Computed values

- Ti2IrPtNi2Tl2 (P-4m2): PET-OMat-S (machine-learned potential) lowest Γ-point phonon frequency excluding acoustic modes (imaginary reported as negative) -62.99 cm-1
- RbSe4TlY2 (P-6m2, No. 187), -1% biaxial strain in the (11-20) plane: hybrid DFT (HSE06) cell length a 4.163 Å, length of lattice vector c 15.59 Å, density 5.516 g/cm^3, nearest-neighbor distance averaged over all atoms 2.986 Å, shortest Se–X distance (X in the first shell) 2.864 Å, maximum first-shell Se–neighbour separation r_max 2.879 Å
- Pd4TaV3 (P-1, No. 2): SG4 (remark: doubtful: it includes the strain energy of another functional's geometry) relative energy vs. I4mm ordering -7.030 meV/atom
- Al4Ca2LaSi4Y (C2/m, No. 12): WC (remark: doubtful: it includes the strain energy of another functional's geometry) formation energy -0.51 eV/atom
- ZrGeO4 (Cmmm): rigid-ion Morse (force field) bulk modulus K 275 GPa [experimental value: ZrGeO4 (I41/a): bulk modulus 238 GPa]
- C16Co3CrNO14 (P2_1/m, No. 11), at 6 GPa: hybrid DFT (HSE06) computed band gap 2.89 eV
- Bi2O2Se (I4/mmm), +0.75% uniaxial strain along [100]: hybrid DFT (HSE06) mean atomic volume 18.4 Å^3/atom [experimental value: unstrained Bi2O2Se (I4/mmm): volume 18.49 Å³/atom (diffraction)]
- GeH3F (P21/c): rVV10 average electron effective mass 0.57 m_0
- LuP2Sc (R-3m, No. 166): WC mean atomic volume 19.1 Å^3/atom
- AlAsHRb (P6_3mc, No. 186): DFT-PBEsol average electron effective mass 0.41 m_0
- Bi3Li4SbSr4 (I4mm, No. 107): hybrid DFT (HSE06) cell length a 6.795 Å, length of lattice vector c 15.00 Å, density 5.403 g/cm^3, nearest-neighbor distance averaged over all atoms 3.069 Å, shortest Sb–X distance (X in the first shell) 2.892 Å, maximum first-shell Sb–neighbour separation r_max 2.892 Å
- NbSe6Te2Zr3 (P3m1, No. 156): optPBE-vdW computed band gap 0.00 eV
- Cu2MnO6S (R3, No. 146): AM05 (remark: doubtful) computed band gap 0.00 eV
- Al2Pt3Rh3 (Pmmm, No. 47): hybrid DFT (HSE06) DOS within ~0.2 eV of EF 0.449 states/eV per atom
- BrCN (R3m, No. 160), on the lattice of CIN: MVS computed smallest direct gap 6.350 eV
- C4H4Br2HgN2 (C2/c): GLLB-SC (remark: doubtful) reciprocal of the direction-averaged inverse hole effective mass 1.021 m_0